HSE06 predicts that Hg₅Cd₅Te₂S₈ (P2₁) has a calculated band gap of 1.08 eV. r2SCAN predicts that Mg₄Ti₃N₆ (R-3m) has a calculated band gap of 0.00 eV. GW (G₀W₀@r2SCAN) gives Li₂W₂O₇ (P-1) a calculated band gap of 5.96 eV. Measurements on it find a band gap of 4.03 eV (powder, UV-Vis diffuse reflectance). DD-RSH-CAM with spin-orbit coupling gives NaLaTi₂O₆ (C2/m) a calculated band gap of 4.74 eV. r2SCAN predicts that NaZr₆Ni₃As₇ (P-6m2) has a calculated band gap of 0.00 eV. r2SCAN predicts that In₂IrO₆ (P4₂/mnm) has a calculated band gap of 0.12 eV. HSE06 gives Sr₂NCl (R-3m) a calculated band gap of 2.88 eV. HSE06 gives Ga₁₃BiAs₁₂ (R3) a calculated band gap of 1.06 eV. r2SCAN+rVV10 predicts that CsNaAl₂Te₂S₂ (C2/c) has a calculated band gap of 2.47 eV. HSE06 gives CsY₂AsTe₂ (P-3m1) a calculated band gap of 0.84 eV. HSE06 gives Al₆CON₄ (P2₁) a calculated band gap of 4.91 eV. GW (G₀W₀@HSE06) gives beta-BaZn₂As₂ (I4/mmm) (start: HSE06) a calculated band gap of 0.59 eV. Measurements on it find a band gap of 0.23 eV (tetragonal ThCr2Si2-type (beta), ceramic, four-probe dc conductivity). HSEsol gives LiMg₇Hg₂₃BS₃₂ (P1) a calculated band gap of 1.31 eV. r2SCAN gives Y₄HfN₅ (I4/m) a calculated band gap of 0.00 eV. HSEsol predicts that Be₅Te₄Se (I-4) has a calculated band gap of 2.62 eV. DD-RSH-CAM with spin-orbit coupling gives KScSe₂ (R-3m) a calculated band gap of 2.80 eV. r2SCAN gives Zr2SbN2 (P-3m1) a calculated band gap of 0.00 eV. HSE06 gives BaBeGeO₄ (Pna2₁) a calculated band gap of 5.66 eV. HSE06 predicts that Hf₄InN (P2/m) has a calculated band gap of 0.00 eV. HSE06 predicts that Ba₆Sr₄V₆O₂₅ (P3) has a calculated band gap of 3.66 eV. r2SCAN gives PaPdGa₄Ge (P4/mmm) a calculated band gap of 0.00 eV. HSE06 predicts that CaSn₂Te₃ (Cmmm) has a calculated band gap of 0.00 eV. r2SCAN+D4 gives VO2F·H2O (P1) a calculated band gap of 2.15 eV. r2SCAN predicts that La₄MgBi₂ (I-42d) has a calculated band gap of 0.00 eV.